Calculated properties

* SrAgSCl in P4/nmm, +2.4% axial strain in the [001] direction: PBE0 theoretical smallest direct gap 2.868 eV
* yttrium germanide YGe in P2₁/m: vdW-DF2 density of states within about 0.4 eV of the Fermi level 0.594 states/eV per atom
* InSiTe₂S in C2, at 2 GPa: r²SCAN+D3(BJ) volume 27 Å³/atom
* D022 VPd₃ in I4/mmm, (001) in-plane biaxial strain of -2%: r2SCAN meta-GGA density of states within about 0.2 eV of the Fermi level 0.713 states/eV per atom, mean Fermi velocity 3.777 10⁵ m/s, spin polarisation near the Fermi level 39.87 %, largest spin moment on one atom 1.213 μB, energy relative to the unstrained cell 7.568 meV/atom, mean in-plane stress, positive in tension -4.554 GPa
* magnesium zinc mercury oxide MgZnHg₂O₄ in P-1: HSE06 hybrid DFT volume 13 Å³/atom
* yttrium indium sulfide Y₃InS in Pm-3m: PET-MAD-S 1.6 (machine-learned potential) volume 28 Å³/atom
* tetragonal HfO₂, (100) in-plane biaxial strain of -2.4%: r2SCAN meta-GGA energy relative to the unstrained cell 13.15 meV/atom, mean in-plane stress, positive in tension -8.324 GPa
* PoO₂ in Fm-3m: PET-MAD-S 1.6+D3(BJ) (machine-learned potential) volume 13 Å³/atom; vs experimental value: volume = 15.33 Å³/atom (diffraction)